When BaAuTl$_{3}$ in I4mm, No. 107 is calculated with PBE, the density is 9.93 g/cm³, the energy above competing phases is 19 meV/atom, the cohesive energy is 2.52 eV/atom and the states at Fermi level is 0.59 per eV per atom.
When ReOF$_{2}$ in Cc, No. 9 is calculated with r2SCAN, the energy of formation is -1.9 eV per atom.
When In$_{2}$Si$_{2}$O$_{7}$ in C2/m, No. 12 is calculated with r2SCAN, the shear modulus is 69 GPa and the Young's modulus is 182 GPa.
When ferroelectric orthorhombic HfO$_{2}$ is calculated with HSE06, the computed least direct gap is 6.33 eV. In the lab, HfO2 (monoclinic, P21/c) shows a smallest direct gap of 5.61 eV (powder, 300 K, diffuse reflectance).
When Na2CuBe3P3 in Cm is calculated with r2SCAN+rVV10, the energy of formation is -0.4 eV per atom.
We ran r2SCAN on ScNbGe in Pnma, No. 62 and found that its volume is 19 Å³ per atom.
When Pd2S3Cl in C2/m is calculated with rev-vdW-DF2, the energy of formation is -0.4 eV per atom.
We ran r2SCAN on MnCo$_{4}$Ga in Cmmm, No. 65 and found that its largest atomic moment is 3.40 μB, its magnetisation is 1.72 T, its size of the spin polarisation at Fermi level is 54 % and its lead of parallel spins over the best other order is 129 meV per magnetic atom.
When GdPdSb in P63mc is calculated with r2SCAN, the energy given off on taking up O2 is 8.76 eV per molecule and the mass that the first step takes up as O2 is 6.2 %.
When Tl$_{4}$InTe$_{3}$ in I4/mcm, No. 140 is calculated with r2SCAN+rVV10, the density is 8.74 g/cm³, the energy above competing phases is 16 meV/atom, the cohesive energy is 2.80 eV/atom and the states at Fermi level is 0.18 per eV per atom.
When CoPtRh$_{2}$O$_{6}$ in Cmmm, No. 65 is calculated with r2SCAN+U, the energy of formation is -1.0 eV per atom.
We ran r2SCAN+rVV10 on K$_{2}$MgNi$_{3}$O$_{8}$ in C2/m, No. 12 and found that its net moment is 0.0 μB per atom.
We ran r2SCAN on Sr$_{2}$GdAlO$_{5}$ in Ima2, No. 46 and found that its largest atomic moment is 6.86 μB, its magnetisation is 0.00 T and its lead of parallel spins over the best other order is -1 meV per magnetic atom.
We ran r2SCAN on ScTiNi$_{2}$Sn in P4/mbm, No. 127 and found that its volume is 16 Å³ per atom.
When SrHg$_{2}$ in Imma, No. 74 is calculated with derived from the RPA on formation and cohesion (on PBEsol's orbitals), the formation energy of a compound per Hg atom by the RPA is -0.80 eV.
When Fe$_{2}$Ge in Pbcm, No. 57 is calculated with r2SCAN, the volume is 12 Å³ per atom.